[PET-OMat-S (machine-learned potential)] pyrite-type FeTe2 (Pa-3): volume = 20.7 Å³/atom [experiment: FeTe2 (Pnnm): volume 21.44 Å³/atom (diffraction)]
[GGA-PBE] LiNiO2 (I41/amd): volume = 8.4 Å³/atom
[GGA-PBEsol] WN (P63mc): volume = 11.6 Å³/atom [experiment: WN (P-6m2): volume 10.23 Å³/atom (diffraction)]
[GGA-PBE] Li2MgC2O6 (R-3): volume = 9.7 Å³/atom
[GGA-PBE] Rb2SnF6 (P-3m1): volume = 18.2 Å³/atom
[PET-MAD-S 1.6 (machine-learned potential)] ordered Hf0.5Zr0.5NbN2 (Pmm2): volume = 11.2 Å³/atom
[GGA-PBE] ordered Zr0.25Ti1.75N (Amm2): volume = 12.9 Å³/atom
[GGA-PBEsol] ordered Na0.5Li1.5CO3 (C2/m): volume = 10.3 Å³/atom
[MACE-MPA-0 (machine-learned potential)] Cd2MgZn3O6 (P1): volume = 13.8 Å³/atom
[GGA-PBE] ReCoP (Pnma): volume = 11.9 Å³/atom
[GGA-PBEsol] MnVO4 (Cmmm): volume = 9.3 Å³/atom
[DFT-LDA] ZnCdGa4O8 (F-43m): volume = 10.7 Å³/atom
[PET-MAD-S 1.6 (machine-learned potential)] ordered W0.5Mo0.5 (Cmmm): volume = 15.9 Å³/atom
[SevenNet-0+D3(BJ) (machine-learned potential)] InGaAl4N6 (Pm): volume = 11.4 Å³/atom
[GGA-PBEsol] Hf2ZrVN4 (Cmmm): volume = 10.9 Å³/atom
[rev-vdW-DF2] CuSnS2 (P4mm): volume = 20.2 Å³/atom
[r2SCAN meta-GGA] ThAg2 (P6/mmm): volume = 22.9 Å³/atom [experiment: volume 22.65 Å³/atom (diffraction)]
[GGA-PBEsol] delafossite CuInO2 (R-3m): volume = 13.6 Å³/atom [experiment: volume 13.60 Å³/atom (diffraction)]
[rev-vdW-DF2] Hg4TeSO8 (P2): volume = 18.3 Å³/atom
[PET-OMAD-S (machine-learned potential)] hexagonal Pd2Ge (P-62m): volume = 14.7 Å³/atom
[r2SCAN meta-GGA] FeO (P42/mmc) (remark: not the ground state; doubtful): volume = 11.8 Å³/atom [experiment: FeO (R-3m): volume 10.07 Å³/atom (8 K, diffraction)]
[GGA-PBE] bromargyrite (AgBr): volume = 24.9 Å³/atom [experiment: volume 24.07 Å³/atom (diffraction)]
[DFT-LDA] ordered Na0.5Li0.5TaO3 (R3): volume = 11.0 Å³/atom
[RPBE] HgMgZnSe3 (P1): volume = 28.5 Å³/atom